InAlO3, 2D form, on the lattice of GaAlO3 | GGA-PBEsol | computed energy band gap: 0.92 eV
CrNbC2 (R-3m) | SevenNet-0 (machine-learned potential) | volume: 10.0 A^3/atom
NiPtAu2 (P-6m2), on the lattice of PdPtAu2 | GGA-PBE | magnetization M: 0.11 Bohr magnetons per atom
Ba2HfZrP4 (P4mm), +2% biaxial strain in the (001) plane | GGA-PBEsol | volume: 28.3 A^3/atom
Al4O4TeSe (Cmmm) | GGA-PBE | electronic DOS in a window of about ±0.2 eV centered on the Fermi energy: 0.130 states/eV per atom
ZrS2 (P2_1/c) | GGA-PBEsol | ρ: 4.328 g/cm³ | mean NN distance: 2.520 Å | cell length a: 6.044 Å | b: 6.342 Å | c-axis lattice parameter: 6.303 Å | conventional-cell β: 99.31 deg [experimental value: ZrS2 (hexagonal, P-3m1): density 3.87 g/cm³]
Mn2RuPtAs2 (Pmn2_1) | r²SCAN | electronic DOS in a window of about ±0.4 eV centered on the Fermi energy: 0.447 states/eV per atom | degree of spin polarisation around E_F: -1.46 % | largest local spin magnetic moment μ_spin: 3.687 μ_B
AgBiTa2O7 (P4/mmm) | GGA-PBEsol | CBM effective mass: 0.90 mₑ
Cd3Fe3VO8 (C2/m) | r²SCAN | computed band gap on the k-point mesh, which may exceed the true gap (0 if below 0.1 eV): 0.00 eV
SnSiGe2 (R3m) | vdW-DF2 | volume: 28.8 A^3/atom
stishovite (SiO2) (P4_2/mnm) | r²SCAN | computed energy band gap: 6.08 eV [experimental value: optical gap 8.75 eV (single crystal, 290 K, optical absorption threshold)]
CuCoPtNi (Pmmm) | PET-OMat-S (machine-learned potential) | ΔE_f: 0.00 eV per atom
TiNi (P4/mmm) | GGA-PBEsol | ρ: 6.776 g/cm³ | mean NN distance: 2.570 Å | cell length a: 3.000 Å | c-axis lattice parameter: 2.901 Å | average nearest-neighbor distance at the 12-coordinate Ni site: 2.697 Å [experimental value: TiNi (high-temperature phase, Pm-3m): density 6.45 g/cm³ (Nitinol, near-equiatomic)]
WMoS4 (P-6m2), +3.6% uniaxial strain along [0001], other dimensions held | HSE06@PBE | computed energy band gap: 1.50 eV [experimental value: unstrained WMoS4 (alloy, P63/mmc): band gap 1.4 eV (photoluminescence at ambient conditions)]
In2GaAlS6 (R3), R3 order with 88% unlike pairs | r²SCAN (remark: doubtful: it includes the strain energy of another functional's geometry) | ΔE_f: -0.83 eV per atom
ZrNbCSi (R3m) | r²SCAN | electronic DOS in a window of about ±0.2 eV centered on the Fermi energy: 0.716 states/eV per atom | Fermi velocity averaged over the Fermi surface: 3.212 10⁵ m/s
ScTlGe (F-43m) | GGA-PBE | ΔE_f: 0.21 eV per atom
GeSi2O6 (C2), -1.6% uniaxial strain along [001] | PW91 | hole effective mass (harmonic mean over directions): 3.056 mₑ | total energy per atom referenced to zero strain: 1.048 meV per atom | σ (uniaxial, tension positive): -1.544 GPa
perovskite BaZrS3 | r²SCAN (remark: doubtful) | direction-averaged optical dielectric constant: 6.614 | isotropically averaged refractive index n(λ → ∞): 2.572
Sc2V2GeSi (P4mm) | r²SCAN | ΔE_f: -0.70 eV per atom
InB5N4Sb2 (Cm) | rev-vdW-DF2 (remark: doubtful: the cells may differ in a second way, such as a distortion that only some of them made, so their differences needn't come from the stated change) | volume: 13.4 A^3/atom
hexagonal La2O3 (P-3m1), -4.5% biaxial strain in the (11-20) plane | GGA-PBE | direction-averaged optical dielectric constant: 4.948 | isotropically averaged refractive index n(λ → ∞): 2.224 [experimental value: unstrained La2O3 (P-3m1): electronic permittivity 4 (refractive index squared), refractive index 1.89 (at 2000 nm)]
Co3Al (P-3m1), -3% uniaxial strain along [11-20] | EAM (force field) | volume: 11.4 A^3/atom
Mg5Au (R32) | r²SCAN | computed energy band gap: 0.00 eV